- Sr5Ti2N6 (P-1, No. 2): r²SCAN + SOC r2SCAN band gap with spin-orbit coupling 1.91 eV
- RbPbPaS4 (Imma, No. 74): r²SCAN + SOC r2SCAN band gap with spin-orbit coupling 1.12 eV
- Bi2Te2Se (P2_1/m, No. 11): r²SCAN + SOC r2SCAN band gap with spin-orbit coupling 0.10 eV [observed: Bi2Te2Se (kawazulite, rhombohedral tetradymite-type, R-3m): band gap = 0.3 eV (single crystal, 295 K, infrared reflectance with Kramers-Kronig analysis)]
- C10H20Br2GeS4 (P2/c, No. 13): r²SCAN + SOC r2SCAN band gap with spin-orbit coupling 2.99 eV
- Sr2PoO4 (Pbam, No. 55): r²SCAN + SOC r2SCAN band gap with spin-orbit coupling 1.23 eV
- Ag2SnTe2 (C2/c, No. 15): r²SCAN + SOC r2SCAN band gap with spin-orbit coupling 0.38 eV
- Rb4Mg2PbSn (Amm2, No. 38): r²SCAN + SOC r2SCAN band gap with spin-orbit coupling 0.24 eV
- Cd(BH4)2 (P42nm): r²SCAN + SOC r2SCAN band gap with spin-orbit coupling 4.29 eV